At the DFT (PBE) level, Ti₂MoAlC₂ (P6₃mc, No. 186) (-2% (112̄0) biaxial strain) shows a volume of 12 Å³/atom. According to DFT (PBE), InMo (Pm-3m) has a volume of 18 Å³/atom. According to LDA+U, Pb₂SnTiO₆ (Imm2, No. 44) has a volume of 13 Å³/atom. According to DFT (PBEsol), HfTi₅Si₆ (Pmmm, No. 47) (P = 10 GPa) has a volume of 14 Å³/atom. At the DFT (LDA) level, Sn₄PbSi₃ (Pmm2, No. 25) shows a volume of 29 Å³/atom. At the DFT (r2SCAN) level, CdZnSSe (P3m1, No. 156) shows a volume of 24 Å³/atom. Experiment gives unstrained HfO2 (P21/c) a volume of 11.53 Å³/atom (diffraction). According to PW91, HfO2 (P42/nmc) (-3% biaxial strain in the (001) plane) has a volume of 11 Å³/atom. At the PBEsol+D3 level, ordered Sr₀.₅Ca₀.₅S (P4/mmm, No. 123) shows a volume of 24 Å³/atom.